Crystal & Space group & System & Method & Result \\
\hline
monoclinic Ti5VC3 & No. 12 & - & r²SCAN & ΔEf -0.70 eV/atom \\
HgGa4Sb4Te & R3m & - & r²SCAN & bulk modulus 50 GPa \\
(01-12)-oriented rhombohedral YScO2 surface & No. 166 & - & r²SCAN+rVV10 & work function φ 2.42 eV \\
monoclinic CaAl2O4 & No. 11 & - & an estimate of Ce³⁺'s light (PBEsol ΔSCF and a learned potential's force constants) & estimated Stokes shift for trivalent cerium 0.16 eV; estimated bandwidth of each component of the Ce³⁺ emission doublet at room temperature 176 meV \\
(1 1 -1)-oriented monoclinic FeNiSb4 surface & No. 14 & - & r²SCAN & surface energy σ 0.88 J/m2 \\
(20-21)-oriented hexagonal Co2SbTe surface & No. 187 & - & r²SCAN+rVV10 & surface energy σ 1.00 J/m2 \\
cubic YPaTc2 & No. 225 & - & r²SCAN & net magnetization 0.00 μB per atom \\
triclinic K7Ca8Bi8ZnCl48 & No. 1 & - & HSEsol & ρ 2.94 g/cm3; energy above the convex hull of competing phases 34 meV atom⁻¹ \\
LaYO2 & R-3m & - & r²SCAN & V/N 20.9 Å^3/atom \\
gamma-Ni2SiO4 & - & ion: Li, by: interstitial, directions: 1 & r²SCAN+U (on a learned potential's structures, which DFT didn't relax again where its forces were small, with any size correction from that potential's own relaxations) & diffusion barrier of interstitial lithium along the most favourable path 0.312 eV \\
CdZn4O5 & Cmc21 & - & the study of doping limits (r²SCAN, against HSE06's band edges) & E_pin(p-type) − E_VBM 0.19 eV; n-type dopability limit below the conduction-band minimum (CBM) -1.50 eV \\
antifluorite Mg2C & - & start: r²SCAN & G0W0@r²SCAN & G0W0-corrected r2SCAN minimum direct band gap 2.53 eV; lowest direct bandgap relative to the fundamental bandgap (one-shot GW from r2SCAN) 0.88 eV \\